1. HfTiNi2W2 (Imm2): DFT-PBEsol incompressibility 206 GPa
2. YAlIn2F8 (P-1, triclinic): r2SCAN+rVV10 (remark: doubtful: the cell and its end members may not have kept one structure) mixing energy relative to AlInF4 and YInF4 in the C2/c structure -4.917 meV per atom
3. AuGaSe2 (P-4m2, tetragonal): HISS calculated direct band gap 0.421 eV, hole conductivity effective mass (directional harmonic mean) 0.126 m₀
4. NaMnSe2 (I-4m2, tetragonal): PBEsol+DMFT highest long-lived on-site d-electron moment in the paramagnetic (PM) phase 3.920 Bohr magnetons, max. instantaneous d moment 4.058 Bohr magnetons
5. CaSn4 (I4/mmm): MS1 D(E) averaged from about 0.2 eV below to about 0.2 eV above E_F 0.527 states/eV per atom
6. Ti3AlC2N2 (P3m1, trigonal): DFT-PBEsol incompressibility 214 GPa
7. ordered NbSe0.75S0.25 (P-6m2, hexagonal): DFT-HSE06 V/N 17 A^3/atom
8. ReNi2 (Cmcm, orthorhombic): CHGNet 0.3.0 (machine-learned potential) frequency of the lowest Γ-point optical mode (negative values denote imaginary frequencies) 102.7 cm⁻¹
9. BiRhI6 (C2, monoclinic): HSE06+D3(BJ) incompressibility 16 GPa
10. L12 Ni3Co (Pm-3m), +1.6% biaxial strain in the (001) plane: MEAM (force field) energy difference ΔE with respect to the unstrained lattice 4.172 meV per atom, mean in-plane normal stress in the tension-positive convention 3.721 GPa
11. BaAg3Ge (I4mm, tetragonal): DFT-PBEsol D(E) averaged from about 0.2 eV below to about 0.2 eV above E_F 0.406 states/eV per atom
12. Cu2Ga2Ge (P-3m1, trigonal): r2SCAN+D3(BJ)-ATM formation energy per atom 0.1 eV per atom
13. ordered Mg0.2Zn0.8S (R3m, rhombohedral): PET-OMAD-S (machine-learned potential) V/N 20 A^3/atom
14. ZnSnSe3 (R-3): DFT-r2SCAN V/N 26 A^3/atom
15. Al4GeSiO10 (Amm2): DFT-r2SCAN total (electronic + ionic) dielectric constant 11
16. Fe2PtPd (P4/mmm, tetragonal): DFT-PBEsol net magnetic moment μ 1.6 μB per atom
17. HfVSi2O7 (C2): rSCAN maximum spin magnetic moment on a single atom 2.638 Bohr magnetons
18. CaLaCoCu (C2, monoclinic): DFT-PBEsol D(E) averaged from about 0.4 eV below to about 0.4 eV above E_F 0.754 states/eV per atom
19. NbNi3 (P63/mmc): DFT-PBEsol V/N 12 A^3/atom; vs lab value: NbNi3 (Pmmn): volume 12.44 Å³/atom (diffraction)
20. HgZn2S3 (Imm2): PET-MAD-S 1.6 (machine-learned potential) formation energy per atom -0.7 eV per atom
21. AgTl2AlF6 (Fm-3m): DFT-r2SCAN (remark: without LO-TO splitting) top zone-centre optical mode 562 cm⁻¹
22. Zr2PdN (R3m, rhombohedral): r2SCAN+rVV10 formation energy per atom -1.2 eV per atom
23. Ti2Ni (I4/mmm, tetragonal): DFT-PBEsol (remark: without LO-TO splitting) top zone-centre optical mode 328 cm⁻¹
24. silica (P1, triclinic): optB88-vdW calculated energy gap 6.2 eV; vs lab value: SiO2 (phase not stated): band gap 9.0 eV (300 K)